First-principles data

TeSe2 (space group C2), (010) in-plane biaxial strain of -2.25% by PET-OMAD-S+D3(BJ) (machine-learned potential) (remark: doubtful: it relaxed to a cell whose proportions differ from the given one's by over 8%) -> volume 24 Å³/atom
InGaSbAs (space group P4/nmm) by r²SCAN+SOC -> volume 24 Å³/atom
MnPdLaGe2 (space group I-4m2), (110) in-plane biaxial strain of +1% by SevenNet-0 (machine-learned potential) -> lowest optical phonon at the zone centre (negative if imaginary) 58.96 cm⁻¹
Zn3CdS2Se2 (space group P3m1) by DFT-PBEsol -> bulk modulus 66 GPa
Ga6InP5As2 (space group R3m), uniaxial strain ε = -1.5% along [11-20] by DFT-PBEsol -> lowest optical phonon at the zone centre (negative if imaginary) 32.77 cm⁻¹
Al2BiSe (space group R-3m) by PET-MAD-S 1.6 (machine-learned potential) (remark: without LO-TO splitting) -> highest zone-center phonon 274 cm-1
Y2AsTe (space group R3m) by DFT-HSE06 -> theoretical band gap 0.0 eV
SnCo2Ge2 (space group P-3m1) by TM (remark: doubtful: the cell isn't fully relaxed) -> formation energy -0.1 eV/atom
Cu4NiZr (space group F-43m), using the ZrAuCu4 cell parameters by DFT-PBEsol -> resistivity at 300 K 32 μΩ cm
calcite-type MgCO3, (0001) in-plane biaxial strain of +1.5% by DFT (LDA) -> volume 9 Å³/atom [observed: unstrained MgCO3 (R-3c): volume 9.30 Å³/atom (diffraction)]
KLiTl2O2 (space group Cm) by DD-RSH-CAM -> theoretical band gap 2.7 eV
AlWN3 (space group Ama2) by DFT-r2SCAN -> volume 13 Å³/atom
ZnNi2Pt (space group I-4m2) by rMS-RPBEl -> magnetic moment 0.4 μB/atom
EuCo2P2 (space group I4/mmm) by DFT-HSE06 -> theoretical band gap 0.0 eV [observed: band gap 0 eV (a metal, no gap)]
SrPdH6 (space group R-3m), -2.25% uniaxial strain along [0001], other dimensions held by DFT-PBEsol -> theoretical smallest direct gap 2.210 eV
SrRaS2 (space group R-3m) by DFT-r2SCAN -> lattice constant a 4.465 Å, lattice constant c 22.05 Å, density 4.942 g/cm³, mean distance to the nearest neighbour 3.123 Å, mean distance from S to its 6 nearest neighbours 3.169 Å
InAl2Y6Ag3 (space group Immm) by DFT-PBEsol -> volume 24 Å³/atom
Ti2Pd (space group Fmmm) by LDA (VWN) -> density of states within about 0.4 eV of the Fermi level 0.808 states/eV per atom
NbAlPb2O6 (space group Pmm2) by DFT (LDA) (remark: doubtful) -> electron effective mass 0.78 m_e
Y5Ge2O12 (space group C2/m) by DFT-r2SCAN -> formation energy -3.2 eV/atom
Sc4Ba3O9 (space group R-3) by r²SCAN0 -> theoretical smallest direct gap 6.418 eV
ZnHg2CdTe4 (space group Amm2) by rev-vdW-DF2 -> volume 34 Å³/atom
MgLiAgO2 (space group C2/m) by DFT-HSE06 -> volume 11 Å³/atom
CoAsS4 (space group C2/m) by rVV10 -> bulk modulus 48 GPa
WN (space group Cm) by DFT-PBEsol -> resistivity at 300 K 24 μΩ cm
CuAgAsO4 (space group I-4), [100]–[001] shear strain: +3% by DFT-r2SCAN -> lowest optical phonon at the zone centre (negative if imaginary) 77.59 cm⁻¹
AgNa2PO4 (space group I-42m) by DFT-PBEsol -> static dielectric constant 6
SnIn5Sb3Te (space group P1), uniaxial strain ε = -2.4% along [010] by DFT-PBEsol -> volume 35 Å³/atom
PtRuZrSc (space group F-43m), (001) in-plane biaxial strain of +2% by LDA (VWN) -> density of states within about 0.2 eV of the Fermi level 0.646 states/eV per atom, mean Fermi velocity 4.779 10⁵ m/s
BSeF (space group Amm2) by PBEsol+D3(BJ) -> bulk modulus 19 GPa
B2 CoAl (space group Pm-3m), +1% biaxial strain in the (111) plane by DFT (LDA) -> volume 11 Å³/atom
Zr5Ta2 (space group I4/mmm) by DFT-HSE06 -> volume 22 Å³/atom